DFT results

KGdSSe in R3m, at the lattice parameters of KLaSSe
functional: LC-ωPBE
theoretical band gap Eg: 7.78 eV

Mn4BC in P4/mbm
functional: HSE12s
theoretical band gap Eg: 0.00 eV

orthorhombic perovskite sodium tantalum oxide in Pnma
functional: HSE06@PBE
theoretical band gap Eg: 4.51 eV
expt.: band gap = 4.0 eV (perovskite, approximate)

SrCuO2 in Cmmm
functional: vdW-DF-cx
theoretical band gap Eg: 0.00 eV
expt.: SrCuO2 (phase not stated): optical gap = 1.8 eV

c-trihafnium tetranitride, -1.2% [111] uniaxial strain
functional: HSE06
theoretical band gap Eg: 1.95 eV
expt.: unstrained Hf3N4 (I-43d): band gap = 1.8 eV (at an unstated temperature, by x-ray absorption and emission)

trigonal BaSi2 in P-3m1, +1.5% biaxial strain in the (11-20) plane
functional: r2SCAN+D3(BJ)
theoretical band gap Eg: 0.00 eV
expt.: unstrained BaSi2 (phase not stated): band gap = 1.3 eV (indirect, approximate)

Rb2NaNF6 in Fm-3m
functional: HSE06
theoretical band gap Eg: 4.25 eV

Ba2PdNiSb2 in P-6m2
functional: HSE06
theoretical band gap Eg: 0.00 eV

TaNbN2 in Pmma
functional: WC
theoretical band gap Eg: 0.00 eV

C2Br3N in P21/c, at 1.5 GPa
functional: HSE06+D3(BJ)
theoretical band gap Eg: 4.47 eV

Y4Al5Zn in Amm2, [100] axis strained by +1%, remaining dimensions unchanged
functional: OFR2
theoretical band gap Eg: 0.00 eV

lanthanum zirconium oxide pyrochlore, biaxial ε∥ = -2%, (001) plane
functional: LDA
theoretical band gap Eg: 3.87 eV

SrPdPb3 in I4mm
functional: HSE12
theoretical band gap Eg: 0.00 eV

NaCd2InS4 in Cm
functional: LDA
theoretical band gap Eg: 1.11 eV

Pt3B2 in Imma
functional: PBEsol
theoretical band gap Eg: 0.00 eV

TaNb2VN4 in Pmm2, +3% biaxial strain parallel to (001), zero out-of-plane strain
functional: r2SCAN+rVV10
theoretical band gap Eg: 0.00 eV

Sc6TeO12 in R-3, at 12 GPa
functional: GW (G₀W₀@PBE)
theoretical band gap Eg: 6.16 eV

Sr2Pt6Sn in C2/m, at the lattice parameters of Sr2Ni6Sn
functional: HSE06
theoretical band gap Eg: 0.00 eV

Hg2Cd5S4Se3 in R3m, at the lattice parameters of Hg2Zn5S4Se3
functional: PBEsol
remark: doubtful: the gap is so narrow that the bands may be crossed or inverted
theoretical band gap Eg: 0.12 eV

Rb2ZnGeSe4 in P4/nbm
functional: LAK
theoretical band gap Eg: 1.98 eV

TaNbCo4Al2 in P4/mmm
functional: PBEsol
theoretical band gap Eg: 0.00 eV

Cs2CuBrCl6 in I4/mmm, +3% shear strain between [001] and [100]
functional: HSE06
theoretical band gap Eg: 1.55 eV

LiNbO3-type zinc metagermanate, -2.4% biaxial strain parallel to (11-20), zero out-of-plane strain
functional: r2SCAN
theoretical band gap Eg: 2.92 eV

BaYLiTe3 in P2_1/m
functional: r2SCAN
theoretical band gap Eg: 1.27 eV

GeCu2O4 in C2/c, -1.5% biaxial strain parallel to (110), zero out-of-plane strain
functional: r2SCAN
theoretical band gap Eg: 0.87 eV

Cd2SnGeP2As2 in C2
functional: HSE06
theoretical band gap Eg: 0.90 eV

Co6PdNi5 in Immm
functional: r2SCAN
theoretical band gap Eg: 0.00 eV

Co6PtNi in C2/m, +2.4% uniaxial strain along [100]
functional: r2SCAN
theoretical band gap Eg: 0.00 eV

Ir5Ni in Amm2
functional: v2-sregTM
theoretical band gap Eg: 0.00 eV

TeAsI in C2
functional: HSE06+D3
theoretical band gap Eg: 1.01 eV

Ba4SnCl10 in I4/m
functional: M06-SX
theoretical band gap Eg: 5.37 eV

rosiaite-type NiSb2O6 in P-31m
functional: HSE06
theoretical band gap Eg: 3.43 eV
expt.: NiSb2O6 (tetragonal trirutile, P42/mnm): band gap = 3.2 eV (powder, nanostructure, UV-vis absorption)